Calculated properties

1. (100)-oriented CaCd2Cu9 surface (space group P4/mbm), 12.4 Å thick film: DFT-LDA (remark: doubtful: it includes the strain energy of another functional's geometry) surface formation energy 1.9 J m-2
2. FeCo2S4 (space group I41/amd), Cu substituting for Fe, 1 in 4: r2SCAN meta-GGA density of states N(E) averaged over approximately E_F ± 0.4 eV 0.620 states/eV per atom
3. Ba2Zr3O8 (space group C2/m), (110) surface, 5.7 Å film: SG4 IP 4.9 eV
4. Ba4Bi3KO (space group Fmmm), Eu-for-Ba substitution, 1 of 16 replaced: CAM-B3LYP (remark: doubtful) calculated largest gap near E_F 3.758 eV
5. (10-11)-oriented corundum-type O3V2 surface, 4.0 Å thick film: DFT (PBEsol) density of states N(E) averaged over approximately E_F ± 0.2 eV 0.580 states/eV per atom, degree of spin polarisation around E_F -2.20 %, largest atomic spin magnetic moment 0.074 μ_B
6. AsSb3Zr5 (space group P6_3/mcm): optPBE-vdW density of states N(E) averaged over approximately E_F ± 0.4 eV 0.576 states/eV per atom
7. As2Ga7N3Sb2 (space group P1): DFT (PBEsol) formation energy -0.1 eV per atom
8. (010)-oriented Mo2TaW surface (space group Imm2), 9.0 Å thick film: HISS density of states N(E) averaged over approximately E_F ± 0.2 eV 0.528 states/eV per atom
9. (11-20)-oriented MgS2Sc surface (space group R-3m), 3.6 Å thick film: HSE06 hybrid DFT work function Φ 2.8 eV
10. (100)-oriented Ga4Mg3Zn surface (space group Immm), 7.5 Å thick film: vdW-DF3-opt1 work function Φ 3.6 eV
11. (010)-oriented orthorhombic BCr2 surface, 7.3 Å thick film: DFT (PBEsol) surface formation energy 4.0 J m-2
12. (100)-oriented AuMgZn2 surface (space group I-4m2), 8.1 Å thick film: HSEsol+SOC calculated energy band gap 0.0 eV
13. AlGaTe5 (space group Cmc2_1): SCAN (remark: doubtful: it includes the strain energy of another functional's geometry) mixing energy relative to Ga2Te5 and Al2Te5 in the Cmc21 structure -0.561 meV/atom
14. N2NbZr (space group P6_3mc), neutral H interstitial defect, simulation box of 32 atoms: vdW-DF2 density of states N(E) averaged over approximately E_F ± 0.4 eV 0.391 states/eV per atom
15. Mg4La2AuAg (space group Amm2), (110) surface, 9.9 Å film: DFT (PBEsol) surface formation energy 1.2 J m-2
16. Ge2S3Sb4Te5 (space group Cm), In-for-Ge substitution (site 2 of 2), 1 of 6 replaced: rVV10 substitution energy -0.1 eV
17. (10-10)-oriented CrIr2 surface (space group P-62m), 18.5 Å thick film: DFT (PBEsol) nearest-neighbor distance averaged over all atoms 2.522 angstrom, geometric slab thickness excluding atomic radii 16.62 angstrom, minimum atomic pair distance r_min 2.471 angstrom
18. MoCo2Pt (space group I-4m2): HSE06 hybrid DFT net spin moment 0.8 Bohr magnetons per atom
19. (11-20)-oriented RbScTe2 surface (space group P6_3/mmc), 4.3 Å thick film: HISS+SOC calculated energy band gap 2.9 eV
20. Ge2SeTe (space group Cm), (010) surface, 4.0 Å film: LAK IP 5.0 eV
21. AuMg6Zn (space group I4/mmm): OFR2 (remark: doubtful: it includes the strain energy of another functional's geometry) formation energy -0.2 eV per atom
22. Te3Ti (space group P2_1/m): rev-vdW-DF2 formation energy -0.5 eV per atom
23. (100)-oriented CaCu2GaGe surface (space group Imm2), 12.0 Å thick film: HSE03 calculated energy band gap 0.0 eV
24. Br6NaRbTe (space group P312), neutral Rb interstitial, simulation box of 27 atoms: DFT (PBEsol) cell spin magnetic moment 1 μ_B, largest atomic spin magnetic moment 0.121 μ_B
25. AlGa2In2N5 (space group Cm): DSH calculated largest gap near E_F 2.227 eV, calculated energy separation between the highest filled and lowest empty states 2.227 eV
26. Co3Ga, film, in (100) orientation,, thickness ~7 Å, Sn replacing the outermost Ga atoms: HSE06 hybrid DFT (remark: doubtful) work function Φ 4.2 eV
27. Hf2MnRh, film, in (110) orientation,, thickness ~9 Å, Ir replacing the outermost Mn atoms: r2SCAN meta-GGA calculated energy band gap 0.0 eV
28. Cu2PdSc3Zn3 (space group P-62m): DFT (PBEsol) formation energy -0.4 eV per atom
29. Hg4MgSTe4 (space group Cm): DFT (PBEsol) average volume per atom 32 Å3/atom
30. Y3CBi (space group P63/mmc): MVS density of states N(E) averaged over approximately E_F ± 0.2 eV 0.938 states/eV per atom
31. wurtzite CdS (space group P6_3mc), Cu-for-Cd substitution, 1 of 18 replaced: HSE06 hybrid DFT calculated largest gap near E_F 1.192 eV, cell spin magnetic moment 1 μ_B, largest atomic spin magnetic moment 0.499 μ_B [experimental value: undoped CdS (P63mc): band gap 2.42 eV]
32. SeTa2 (space group P4/nmm), Cd-for-Ta substitution (13-fold site), 1 of 16 replaced: optPBE-vdW density of states N(E) averaged over approximately E_F ± 0.4 eV 0.482 states/eV per atom